{"compound": "yttrium niobium oxide YNbO4", "space_group": "P-4m2", "method": "LDA", "calculated electronic band gap [eV]": 1.63, "lab value": "YNbO4 (monoclinic fergusonite, C2/c): band gap = 4.56 eV (powder, 300 K, diffuse reflectance)"}
{"compound": "titanium tungsten oxide TiWO5", "space_group": "Pm", "system": "ε_biax = -2% in the (001) plane", "method": "r2SCAN", "lattice parameter a [Å]": 6.021, "lattice parameter b [Å]": 3.634, "c lattice constant [Å]": 7.481, "mass density [g cm⁻³]": 6.330, "⟨d_NN⟩ [Å]": 1.838, "shortest Ti–neighbor distance in the first coordination shell [Å]": 1.834}
{"compound": "CuZnPb2O6", "space_group": "R3", "method": "PBE", "lattice parameter a [Å]": 5.498, "c lattice constant [Å]": 14.54, "mass density [g cm⁻³]": 8.366, "⟨d_NN⟩ [Å]": 2.083}
{"compound": "SbScSe2Te", "system": "two-dimensional (2D) nanosheet", "method": "PBEsol", "calculated E_g^dir [eV]": 0.595}
{"compound": "Zn2Cd2SeTe3", "space_group": "R3m", "system": "ε_biax = -2.4% in the (0001) plane", "method": "PBE", "out-of-plane strain normal to (0001) [%]": 1.661}
{"compound": "AlGa3O6", "space_group": "Cm", "system": "+2% biaxial strain in the (010) plane, other dimensions held", "method": "TPSS", "electron effective mass [m0]": 0.26}
{"compound": "intermetallic InCuAu2Sn2", "space_group": "Immm", "method": "r2SCAN", "remark": "doubtful: it relaxed to a cell whose proportions differ from the given one's by over 8%", "average volume per atom [Å³/atom]": 20.5}
{"compound": "CdZnSSe", "space_group": "P3m1", "method": "LDA", "E_form [eV per atom]": -0.66}
{"compound": "α-Sn", "system": "ε_biax = -1.5% in the (001) plane", "method": "PET-OMat-S (machine-learned potential)", "average volume per atom [Å³/atom]": 36.3, "lab value": "unstrained Sn (Fd-3m): volume = 34.19 Å³/atom (diffraction)"}
{"compound": "In2AsSb", "space_group": "P-4m2", "system": "at 3 GPa", "method": "HSE06", "calculated electronic band gap [eV]": 0.00, "lab value": "InAs0.50Sb0.50 (alloy, zinc blende, F-43m): band gap = 0.11 eV (film, 5 K, magneto-infrared transmission)"}
{"compound": "lanthanum nickel zinc sulfide La2NiZnS6", "space_group": "R-3", "method": "PET-OMAD-S (machine-learned potential)", "bulk modulus B [GPa]": 76}
{"compound": "manganese bismuth telluride MnBi2Te4", "system": "two-dimensional (2D) nanosheet", "method": "PBEsol", "calculated electronic band gap [eV]": 0.50}
{"compound": "intermetallic AuCuSn2", "space_group": "Pmma", "method": "SevenNet-l3i5 (machine-learned potential)", "E_form [eV per atom]": -0.08}
{"compound": "HgBiSe2S", "system": "two-dimensional (2D) nanosheet", "method": "HSE06@PBE", "calculated E_g^dir [eV]": 1.582}
{"compound": "marcasite-type RuSb2", "method": "r2SCAN", "bulk modulus B [GPa]": 127}
{"compound": "TaW3S8", "space_group": "Pmm2", "system": "at 4 GPa", "method": "r2SCAN+D3(BJ)", "lattice parameter a [Å]": 3.177, "lattice parameter b [Å]": 11.77, "c lattice constant [Å]": 5.508, "mass density [g cm⁻³]": 7.975, "⟨d_NN⟩ [Å]": 2.401, "shortest S–neighbor distance in the first coordination shell [Å]": 2.396}
{"compound": "NiGa2S4", "space_group": "C2/m", "system": "+1.5% uniaxial strain along [010]", "method": "B3LYP", "magnetization M [μ_B/atom]": 0.00}
{"compound": "TiHfCN", "space_group": "P4/mmm", "method": "PBEsol", "bulk modulus B [GPa]": 276}
{"compound": "rock-salt TiN", "space_group": "Fm-3m", "method": "SCAN", "remark": "without LO-TO splitting", "highest phonon wavenumber at q = 0 (without LO–TO splitting) [cm-1]": 507}
{"compound": "CoAg2Cu2", "space_group": "R3m", "system": "+1.5% biaxial strain in the (0001) plane", "method": "MACE-MPA-0 (machine-learned potential)", "average volume per atom [Å³/atom]": 14.7}
{"compound": "NaOH", "space_group": "Pbcm", "method": "PBEsol", "Debye temperature from elastic wave velocities [K]": 445.3}
{"compound": "sodium lithium iron phosphide NaLiFe2P2", "space_group": "P4mm", "system": "ε_biax = -1% in the (001) plane", "method": "PBEsol", "lattice parameter a [Å]": 3.665, "c lattice constant [Å]": 6.519, "mass density [g cm⁻³]": 3.861, "⟨d_NN⟩ [Å]": 2.385, "shortest Na–neighbor distance in the first coordination shell [Å]": 2.879, "longest Na–neighbour distance in the first coordination sphere [Å]": 3.665}
{"compound": "L12 Ni3Fe", "space_group": "Pm-3m", "system": "ε_biax = +1% in the (001) plane", "method": "PBEsol", "average volume per atom [Å³/atom]": 10.7, "lab value": "unstrained Ni3Fe (Pm-3m): volume = 11.14 Å³/atom (diffraction)"}
{"compound": "MnCoAlSi", "space_group": "F-43m", "system": "+0.75% uniaxial strain along [111]", "method": "PET-OMat-S (machine-learned potential)", "strain energy E_s [meV/atom]": 0.504, "uniaxial normal stress (compression negative) [GPa]": 1.895}